Computed values

Formula & Space group & System & Method & Remark & Result & observed \\
\hline
YScGe2 & Amm2 & - & LDA & - & density of states within about 0.2 eV of the Fermi energy 0.508 states/eV per atom; average Fermi velocity 4.438 10⁵ m/s & - \\
TaO2H & R3m & - & LDA & - & E$_f$ -1.95 eV per atom & - \\
trigonal TlScGeF$_6$ & P312, No. 149 & - & GGA-PBEsol & - & E$_f$ -2.78 eV per atom & - \\
TaV2SiC4 & P3m1 & +2% biaxial strain in the (10-10) plane & r²SCAN & - & density of states within about 0.2 eV of the Fermi energy 0.596 states/eV per atom; energy relative to the unstrained structure 11.04 meV per atom; average in-plane stress (tensile positive) 7.348 GPa & - \\
tetragonal FrCs2TaO4 & I-42m, tetragonal & - & LDA & - & volume 24.3 Å³/atom & - \\
SrZnSi & P63/mmc & - & vdW-DF-cx & - & volume 23.3 Å³/atom & - \\
BCT-ZnO & - & - & r²SCAN+D3(BJ)-ATM & without LO-TO splitting & top zone-centre optical mode 593 cm⁻¹ & ZnO (P63mc): highest zone-centre phonon = 551.7 cm⁻¹ (single crystal, 10 K, inelastic neutron scattering) \\
monoclinic ZnHg$_2$MgCd$_2$S$_6$ & Cm, No. 8 & - & GAM & - & CBM effective mass 0.15 mₑ & - \\
hexagonal WSi$_2$C$_3$ & P6$_3$mc, No. 186 & - & MS-PBEl & - & E$_f$ 0.17 eV per atom & - \\
tetragonal ZnPt$_2$Au & P4/mmm, No. 123 & - & WC & - & density of states within about 0.2 eV of the Fermi energy 0.754 states/eV per atom; average Fermi velocity 4.214 10⁵ m/s & - \\
tetragonal ordered Cs$_{0.5}$Rb$_{0.5}$MgAs & P4mm, No. 99 & lattice parameters set to CsRbMg$_2$P$_2$ values & DD-r²SCANH & - & computed E$_g$ (direct) 2.536 eV & - \\
tetragonal ordered Hf$_{0.5}$Ti$_{0.5}$SiS$_4$ & I$\bar{4}$m2, No. 119 & - & LDA & doubtful & mean high-frequency relative permittivity 11.43; polarization-averaged long-wavelength refractive index 3.380 & - \\